Simulation summary

At the r²SCAN level, Cu2HgGeS2Se2 [P1] shows an atomic volume of 22 Å3/atom.
At the MACE-MPA-0 (machine-learned potential) level, a neutral Al_{Sb} center (site 5 of 6) in InGa₄AlSb₆ [Pm] (24-atom cell, chemical potentials of the pure elements) shows an E_f of 1.1 eV.
According to HSE, a neutral V_{Pb} center in LiZrRhPb [F-43m] (32-atom cell, chemical potentials of the pure elements) (remark: doubtful: it includes the strain energy of another functional's geometry) has an E_f of 4.6 eV.
According to HSEsol, a neutral V_{Ru} center (12-fold site) in YRu₆P₄ [P-6m2] (33-atom host supercell) (remark: doubtful: the average over energy may be far from the value at the Fermi level itself, and can even change the other way) has a DOS within ~0.4 eV of EF of 0.340 states/eV per atom.
At the r2SCAN+D3(BJ) level, BaCaAuO₂Cl [P2/m] shows a formation energy of -2.3 eV atom⁻¹.
At the vdW-DF-cx level, an Al_{Ti} center in TiS₂ [I4₁/amd] (1 in every 8 substituted) (remark: doubtful: it includes the strain energy of another functional's geometry) shows an energy of substitution of 2.0 eV.
According to HSE, a ScBi₂AlO₆(010) slab [P2₁/c] (film thickness 8.4 Å) has an ionization potential of 6.0 eV.
According to HSE, a CoCu₃In₆(11-20) slab [P3m1] (film thickness 6.7 Å) has a computed electronic band gap of 0.0 eV.
According to r2SCAN+D4, a Cs₂ThI₆(0001) slab [P-3m1] (film thickness 13.7 Å) has a surface energy γ of 0.1 J m-2.
Experiment gives CsBF4 (Pnma) a formation enthalpy of -1888 kJ/mol, or -3.261 eV/atom (298.15 K, National Bureau of Standards critical evaluation of thermochemical measurements). At the vdW-DF3-opt1 level, CsBF₄ [Pnma] (remark: doubtful: it includes the strain energy of another functional's geometry) shows a formation energy of -3.2 eV atom⁻¹.
At the HSE level, a Bi_{Si} center (next to 2 C) in SnSi₄C₂Ge₃ [Cm] (1 in every 12 substituted) shows a DOS within ~0.4 eV of EF of 0.122 states/eV per atom.
According to MGGAC, a sheet of MoVS3Se has a DOS within ~0.4 eV of EF of 0.517 states/eV per atom.
According to r²SCAN, a Sn_{Mg} center in Mg₂GdAg [I4/mmm] (1 in every 16 substituted) (remark: doubtful) has a DOS within ~0.4 eV of EF of 0.419 states/eV per atom.
At the HSE level, a Ga_{B} center in Al₆BAs₇ [R3m] (1 in every 4 substituted) shows a computed maximum gap around the Fermi energy of 1.201 eV and a computed ε(lowest unoccupied) − ε(highest occupied) of 1.201 eV.
At the GGA-PBEsol level, a neutral Feᵢ center in B1 InAs (32-atom host supercell) shows a DOS within ~0.4 eV of EF of 0.510 states/eV per atom, a spin polarization near the Fermi level of -0.23 %, a net μ_spin per cell of 1.532 μ_B and a largest local spin magnetic moment μ_spin of 1.117 μ_B.
At the r2SCAN+SOC level, a Ti₅Sb(010) slab [Cmmm] (film thickness 6.5 Å) shows a surface energy γ of 2.3 J m-2.
According to HSE, a KNaZnO₂(001) slab [C2/c] (film thickness 6.7 Å) has a computed electronic band gap of 2.9 eV.
At the DFT-LDA level, a Sn_{Ga} center (site 2 of 2) in In₃Ga₂P₄As [Cm] (1 in every 6 substituted) (remark: doubtful: it includes the strain energy of another functional's geometry) shows an energy of substitution of 1.2 eV.
At the HSE level, the (11-20) surface of RuRh3Co2 [P3m1] (4.0 Å film) shows a WF of 4.5 eV.
At the SevenNet-0 (machine-learned potential) level, Hf₂S₃ [R-3] shows a formation energy of -1.5 eV atom⁻¹.
Measurements on Y5Sn3 (P63/mcm) find a formation enthalpy of -582.4 kJ/mol (calorimetry). According to HSE, Y₅Sn₃ [I4/mcm] (remark: doubtful: it includes the strain energy of another functional's geometry) has a formation energy of -0.8 eV atom⁻¹.
According to rVV10, a nanosheet of PtV₂Se₆ [C2/m] (2 monolayers) has a magnetic moment of 0.2 Bohr magnetons per atom.
At the r²SCAN level, a K₂N₂F(010) slab [C2/m] (film thickness 5.7 Å) shows a computed electronic band gap of 0.0 eV.
According to GFN1-xTB (tight binding), anti-CdI2-type Ti₂O has a DOS within ~0.4 eV of EF of 2.714 states/eV per atom.
At the GGA-PBEsol level, a Cd_{Sb} center in enargite-type Cu₃SbS₄ (1 in every 4 substituted) shows a DOS within ~0.4 eV of EF of 0.437 states/eV per atom.
At the BEEF-vdW level, a neutral Al_{W} center (site 3 of 4) in NbW₄AlN₆ [P3m1] (48-atom host supercell) shows a DOS within ~0.4 eV of EF of 0.542 states/eV per atom.
According to r2SCAN+SOC, a neutral V_{Y} center (14-fold site) in Y₄Rh₃Au [P4/mmm] (32-atom host supercell) has a DOS within ~0.4 eV of EF of 0.529 states/eV per atom.
At the HSE level, a nanosheet of Hf₃Zr₂Se₁₀ shows an ionization potential of 6.2 eV.
At the SOGGA level, Pb₆Se₅ [C2/m] shows a DOS within ~0.4 eV of EF of 0.223 states/eV per atom.
According to r²SCAN, a La₂Pd₂Cu(100) slab [Immm] (film thickness 9.1 Å) has a surface energy γ of 1.1 J m-2.
At the HSEsol level, NaNiSO₄F [C2/c] (remark: not the ground state) shows a computed maximum gap around the Fermi energy of 5.206 eV, a computed ε(lowest unoccupied) − ε(highest occupied) of 5.206 eV and a largest local spin magnetic moment μ_spin of 1.771 μ_B.
According to MN15, Al₆AsSb₅ [Cm] has a computed maximum gap around the Fermi energy of 2.739 eV and a computed ε(lowest unoccupied) − ε(highest occupied) of 2.739 eV.